| formula | symmetry | case | method | computed electronic band gap [eV] | experiment |
|---|---|---|---|---|---|
| VNbO$_4$ (001) surface | I4$_1$/a | 7.6 Å film | PBEsol | 0.0 | - |
| Ga$_3$PAs$_2$ | - | (010)-oriented film, about 10 Å thick ({10-10} on the underlying hexagonal axes), with Bi for the outermost As | optB86b-vdW | 0.0 | - |
| ordered Al$_{0.375}$In$_{0.625}$P | C2/m | - | MS1 | 0.0 | - |
| W5Ag2 | C2/m | - | PBEsol | 0.0 | - |
| Zn4Cd2SnO8 | I4/mmm | - | LDA | 0.0 | - |
| NbMoB | P2$_1$/m | - | TM | 0.0 | - |
| Cu12InGaSn2 | P-6m2 | - | AM05 | 0.0 | - |
| InGaSe3 | Cc | (010) surface, 11.9 Å film | HISS | 2.5 | - |
| chi-WCo$_3$ | - | - | r2SCAN | 0.0 | - |
| Nb$_4$RhPt$_3$ | P4/mmm | - | r2SCAN | 0.0 | - |
| Y3Pt2Ni | - | (110) film, about 12 Å thick ({110} on the underlying cubic axes), with Au for the outermost Pt | PBEsol | 0.0 | - |
| AlNbC$_2$ | R$\bar{3}$m | - | mBEEF | 0.0 | - |
| Cu$_4$ZnCdGe$_2$Se$_8$ | Amm2 | - | HSE06 | 0.8 | - |
| VCr$_7$ | Cmmm | - | PBEsol | 0.0 | - |
| nickel diselenide | P$\bar{3}$m1 | 2D sheet, 3 layers | HISS | 0.0 | - |
| ordered Ga$_{0.4}$Al$_{0.6}$N | I4/mmm | - | BLYP | 2.0 | Ga0.4Al0.6N (alloy, wurtzite, P63mc): band gap = 4.72 eV (film, 295 K, optical transmission) |
| TaNb$_3$As$_2$P$_2$ (010) surface | Cm | 5.1 Å film | HSE06 | 0.0 | - |
| Bi5AsSb2Se4Te8 | Pm | - | r2SCAN+D3(BJ) | 0.6 | - |
| NiCu2Al | I4/mmm | (100) surface, 7.0 Å film | vdW-DF2 | 0.0 | - |
| Zr2TiSnTe8 | P2/m | sheet, 1 layer | TM | 0.0 | - |
| InSb2Se | P-1 | (010) surface, 20.9 Å film | MS-PBEl | 0.8 | - |
| La$_3$GaSi (010) surface | P2$_1$/m | 4.9 Å film | HSE06 | 0.0 | - |
| Ca2CdBi2 | Cmc21 | (100) surface, 4.7 Å film | HSE06 | 1.0 | - |
| LaNi2BiAs | P4/nmm | - | HSE06 | 0.0 | - |
| TaSnSe2 | P63/mmc | (11-20) surface, 5.1 Å film | HSE06 | 0.0 | - |
| CrAlSe$_3$ | P2$_1$/m | 2D sheet, 2 layers | HISS | 1.9 | - |
| Sc4FeRh3 | I4/mmm | (100) surface, 6.7 Å film | HSE06 | 0.0 | - |
| Sr$_2$RhAuN | P4/mmm | - | HSE06 | 0.0 | - |
| VNiGe (001) surface | Pnma | 14.0 Å film | WC | 0.0 | - |
| Ca2AgN(0 0 1) surface | Cmcm | 7.3-Å-thick slab | HSE12+SOC | 0.0 | - |
| RbAgC$_2$ (110) surface | P4/mmm | 18.9 Å film | HSE06 | 3.6 | - |
| Ba$_2$TiMnSe$_6$ | - | (10$\bar{1}$0)-oriented film, about 12 Å thick, with S for the outermost Se | PBEsol+DMFT | 0.0 | - |